Calculated properties

Crystal; Space group; System; measured; Functional; Remark; Result
BaPt2S3; P4_12_12, no. 92; -; a = 6.765, c = 12.349 Å (diffraction); DFT-PBE; -; "unit-cell parameter a 6.876 Å; c-axis lattice parameter 12.43 Å"
α-cristobalite germanium(IV) oxide(001) surface; P4_12_12, no. 92; t_film = 9.1 Å; -; SevenNet-0 (machine-learned potential); -; surface energy 1.35 J/m²
LiVF3; R3c, no. 161; -; -; DFT-PBEsol; -; mean atomic volume 10.7 Å³/atom
GaAl5As6; C2/m, no. 12; -; -; PET-OMat-S (machine-learned potential); -; ΔEf -0.16 eV atom⁻¹
β-tin elemental silicon(110) surface; -; t_film = 8.5 Å; Si (Fd-3m): surface energy 1.81 J/m² (single crystal, (110) face, double cantilever beam); DFT (LDA); doubtful: it includes the strain energy of another functional's geometry; surface energy 1.40 J/m²
Ge4SSe3; Pm, no. 6; point defect Al(Ge) (site 4 of 4), 6.25% Al doping; -; r2SCAN+rVV10; -; "unit-cell parameter a 4.543 Å; b-axis lattice constant 3.744 Å; c-axis lattice parameter 10.74 Å; mean distance between the dopant and its 3 nearest neighbours 2.462 Å; lattice volume change on a per-atom basis -0.960 %"
Cu6SeS5; P3m1, no. 156; neutral point defect Va(Cu) (site 6 of 6), 36-atom cell, μi = μi(pure element); -; DFT-PBE; -; energy of formation 0.81 eV
ε-Ag3Sn(100) surface; -; t_film = 7.3 Å; -; PET-OMAD-S (machine-learned potential); -; surface energy 0.77 J/m²
Sr2ZrTiO6(100) surface; I4/m, no. 87; t_film = 5.6 Å; -; DFT-PBEsol; -; CBM depth below vacuum 1.80 eV
InGaAsSb; R3m, no. 160; point defect Se(As), 25% Se doping; -; DFT-PBE; -; "unit-cell parameter a 4.444 Å; c-axis lattice parameter 21.50 Å; mean distance between the dopant and its 4 nearest neighbours 2.757 Å; lattice volume change on a per-atom basis 2.317 %"
Bi2Sb2SeTe5; -; atomically thin sheet; -; WC; -; valence band maximum below the vacuum level 5.17 eV
AuSn2(111) surface; Fm-3m, no. 225; t_film = 11.6 Å; -; DFT-PBEsol; -; E_vac − EF 4.10 eV